At the PET-OMAD-S+D3(BJ) (machine-learned potential) level, IK3O (space group P4/mmm) shows a cell volume per atom of 27.3 Å^3/atom. When IK3O (Pm-3m) is measured, the volume is 29.49 Å³/atom (diffraction).